DFT results

r2SCAN meta-GGA run on Rh4Ni2Pd3 [Immm, No. 71] finished: cell volume per atom = 13.7 Å³ per atom
DFT (PBEsol) run on In3Ga2BSb6 [P3m1, No. 156], under biaxial strain of +1% in the (11-20) plane finished: cell volume per atom = 29.9 Å³ per atom
PET-OMat-S (machine-learned potential) run on Nb2AgO6 [P-1, No. 2] finished: cell volume per atom = 14.0 Å³ per atom
SevenNet-l3i5 (machine-learned potential) run on TiNb3CrN5 [Imm2, No. 44] finished: cell volume per atom = 10.3 Å³ per atom
r2SCAN meta-GGA run on Sr4Zr3O10 [I4/mmm, No. 139], uniaxially strained by -1% along [110] finished: cell volume per atom = 14.7 Å³ per atom
rVV10 run on CH6F6N3As [R-3m, No. 166], 4.5 GPa finished: cell volume per atom = 8.3 Å³ per atom
HSE06 hybrid DFT run on Ir3Fe3Cu2 [Cmmm], -2.4% biaxial strain in the (001) plane (remark: doubtful) finished: cell volume per atom = 12.9 Å³ per atom
r2SCAN meta-GGA run on Bi2SbS4 [Imma, No. 74], uniaxially strained by +2% along [100] finished: cell volume per atom = 26.6 Å³ per atom
LAK run on MgAg2Cd [P4/mmm] finished: cell volume per atom = 20.0 Å³ per atom; vs lab value: MgAg2Cd (Fm-3m): volume = 18.29 Å³/atom (diffraction)
DFT-LDA run on alpha-CF4 [C2/c], at 4 GPa finished: cell volume per atom = 9.5 Å³ per atom; vs lab value: CF4 (C2/c) at ambient pressure: volume = 13.28 Å³/atom (diffraction)
vdW-DF run on Au5AgSb [P4/mmm, No. 123], under biaxial strain of -1.5% in the (100) plane finished: cell volume per atom = 21.3 Å³ per atom
r2SCAN meta-GGA run on NbRu2Zn [Fm-3m, No. 225] finished: cell volume per atom = 14.5 Å³ per atom
rev-vdW-DF2 run on In4Al2N3Sb3 [P3m1, No. 156], 0.5 GPa finished: cell volume per atom = 20.7 Å³ per atom
DFT (PBEsol) run on MAX-phase Zr2InN, uniaxially strained by -1% along [0001] finished: cell volume per atom = 17.0 Å³ per atom
PET-OMat-S (machine-learned potential) run on Pt3Au2Ga2 [R-3m, No. 166] finished: cell volume per atom = 17.0 Å³ per atom
PET-OMAD-S (machine-learned potential) run on Mo4AuGeC2 [P-6m2], -2.4% uniaxial strain along [11-20] finished: cell volume per atom = 13.2 Å³ per atom
rVV10 run on C12Cl8N4O2 [C2/m] finished: cell volume per atom = 15.5 Å³ per atom
HSE06 hybrid DFT run on Cu2SnS2Te [Imm2, No. 44] finished: cell volume per atom = 23.0 Å³ per atom
N12 run on Ta6Pd7 [R-3m, No. 166] finished: cell volume per atom = 16.0 Å³ per atom
r2SCAN meta-GGA run on Ca3Ag4In2 [C2/m, No. 12], uniaxially strained by -2.4% along [100] finished: cell volume per atom = 24.4 Å³ per atom
PET-OMAD-S (machine-learned potential) run on LaAg5Se4 [C2/m, No. 12] finished: cell volume per atom = 23.2 Å³ per atom
DFT (PBEsol) run on CaHfPb2O6 [F-43m, No. 216] finished: cell volume per atom = 14.2 Å³ per atom
r2SCAN+rVV10 run on ScGe3BiTe6 [R3m, No. 160], 4 GPa finished: cell volume per atom = 27.0 Å³ per atom
rVV10 run on C18H22Al2O4Se2 [P-1, No. 2], 4 GPa finished: cell volume per atom = 8.9 Å³ per atom; vs lab value: C18H22Al2O4Se2 (P-1) at ambient pressure: volume = 11.39 Å³/atom (163 K, diffraction)